Calculated properties

Sr$_{2}$CoO$_{2}$Cl$_{2}$ (space group I4/mmm) by HSE12 -> highest spin magnetic moment among all atomic sites 2.669 Bohr magnetons
BaMnP2Se8 (space group P-3), (10-10) surface, 5.3 Å film by PBEsol -> highest spin magnetic moment among all atomic sites 3.490 Bohr magnetons
ramsdellite TiO2 (space group Pnma), W substituting for Ti, 1 in 8 by HSE06 (remark: doubtful: differences from other cells or methods may come from unequal k-meshes, smearings or other settings) -> highest spin magnetic moment among all atomic sites 0.863 Bohr magnetons
(11$\bar{2}$0)-oriented PdNiF$_{6}$ surface (space group R$\bar{3}$), t$_{film}$ = 7.4 Å by HISS -> highest spin magnetic moment among all atomic sites 1.815 Bohr magnetons
cubic CuRh$_{2}$O$_{4}$ by HISS -> highest spin magnetic moment among all atomic sites 0.828 Bohr magnetons [observed: CuRh2O4 (I41/amd): ordered moment 0.56 μB (for Cu, reduced by quantum fluctuations, at 4 K, by neutron diffraction, on a powder)]
rhombohedral BiFeO3 (space group R3c) by MS0 -> highest spin magnetic moment among all atomic sites 3.983 Bohr magnetons [observed: ordered moment 3.8 μB (for Fe, approximate)]
CaMoSiO5 (space group C2/c) by PBEsol (remark: doubtful: the moment doesn't fit the electron count, so bands are partly filled on this k-mesh) -> highest spin magnetic moment among all atomic sites 0.934 Bohr magnetons
tantala (space group Pmmn), Cr on the Ta site (CrTa), 12.5% Cr substitution by PBEsol (remark: doubtful: differences from other cells or methods may come from unequal k-meshes, smearings or other settings) -> highest spin magnetic moment among all atomic sites 0.821 Bohr magnetons
potassium manganese trifluoride (space group P2$_{1}$/m) by HSEsol (remark: not the ground state) -> highest spin magnetic moment among all atomic sites 4.446 Bohr magnetons [observed: KMnF3 (Pnma): ordered moment 4.8 μB (for Mn, 10 K, neutron powder diffraction)]
monoclinic wolframite scandium niobate, Ba on the Nb site (BaNb), 1 out of 4 by PBEsol -> highest spin magnetic moment among all atomic sites 0.444 Bohr magnetons
(100)-oriented Cs$_{2}$VF$_{4}$ surface (space group I4/mmm), t$_{film}$ = 6.3 Å by r2SCAN (remark: not the ground state) -> highest spin magnetic moment among all atomic sites 2.416 Bohr magnetons
(010)-oriented NaMn$_{3}$O$_{6}$ surface (space group C2/m), t$_{film}$ = 8.4 Å by SOGGA -> highest spin magnetic moment among all atomic sites 3.522 Bohr magnetons
VNbW$_{2}$O$_{10}$ (space group P4mm) by r2SCAN+D3(BJ) -> highest spin magnetic moment among all atomic sites 0.681 Bohr magnetons
CaGa$_{4}$O$_{7}$ (space group C2/c), Ru on the Ga site (RuGa) (site 2 of 2), 1 out of 16 by r2SCAN (remark: doubtful: differences from other cells or methods may come from unequal k-meshes, smearings or other settings) -> highest spin magnetic moment among all atomic sites 0.603 Bohr magnetons
BaV$_{3}$O$_{8}$ (space group P2$_{1}$/m) by r2SCAN+rVV10 -> highest spin magnetic moment among all atomic sites 0.702 Bohr magnetons
InMnGaF6 (space group P312), (11-20) surface, 5.4 Å film by r2SCAN -> highest spin magnetic moment among all atomic sites 4.308 Bohr magnetons
PtS (space group P42/mmc), V substituting for Pt, 1 in 16 by r2SCAN -> highest spin magnetic moment among all atomic sites 2.505 Bohr magnetons
NiTaO$_{4}$ (space group I4$_{1}$md) by HSE06 -> highest spin magnetic moment among all atomic sites 1.034 Bohr magnetons
VPt$_{2}$S$_{3}$Se$_{3}$ (space group Cm), ultrathin sheet, 2L by TASK -> highest spin magnetic moment among all atomic sites 1.602 Bohr magnetons
KNaRu2O6 (space group C2/c), (001) surface, 6.8 Å film by PBEsol (remark: not the ground state) -> highest spin magnetic moment among all atomic sites 0.375 Bohr magnetons
(11$\bar{2}$0)-oriented NiPtO$_{3}$ surface (space group R$\bar{3}$), t$_{film}$ = 7.7 Å by r2SCAN (remark: not the ground state) -> highest spin magnetic moment among all atomic sites 1.583 Bohr magnetons
ScVO3 (space group R-3) by HISS -> highest spin magnetic moment among all atomic sites 1.676 Bohr magnetons
ilmenite nickel(II) titanate by Hartree-Fock (remark: not the ground state) -> highest spin magnetic moment among all atomic sites 1.897 Bohr magnetons [observed: ordered moment 2.2 μB (trigonal, for Ni, 4.2 K)]
HoH2O2Cl (space group P21/m) by HLE17 -> highest spin magnetic moment among all atomic sites 3.719 Bohr magnetons
RbGeVCl6 (space group P312), (11-20) surface, 6.5 Å film by PBEsol -> highest spin magnetic moment among all atomic sites 1.671 Bohr magnetons
CrSbSe3 (space group Pnma) by LDA -> highest spin magnetic moment among all atomic sites 3.339 Bohr magnetons
(001)-oriented MnSe$_{2}$O$_{5}$ surface (space group C2/c), t$_{film}$ = 12.7 Å by r2SCAN+rVV10 -> highest spin magnetic moment among all atomic sites 4.414 Bohr magnetons
Ba$_{2}$OsHO$_{6}$ (space group Cm) by PBEsol (remark: not the ground state; doubtful: the moment doesn't fit the electron count, so bands are partly filled on this k-mesh) -> highest spin magnetic moment among all atomic sites 0.397 Bohr magnetons
HgMnO$_{3}$ (space group R$\bar{3}$) by HLE17 -> highest spin magnetic moment among all atomic sites 3.053 Bohr magnetons
ErSCl (space group Pmmn), ultrathin sheet, 1-layer-thick film by r2SCAN+D3(BJ) -> highest spin magnetic moment among all atomic sites 2.882 Bohr magnetons
(100)-oriented FeCoHfSi$_{2}$ surface (space group I$\bar{4}$m2), t$_{film}$ = 3.8 Å by HISS -> highest spin magnetic moment among all atomic sites 2.943 Bohr magnetons
(11$\bar{2}$0)-oriented La$_{2}$RuAlO$_{6}$ surface (space group R$\bar{3}$), t$_{film}$ = 5.5 Å by r2SCAN -> highest spin magnetic moment among all atomic sites 1.807 Bohr magnetons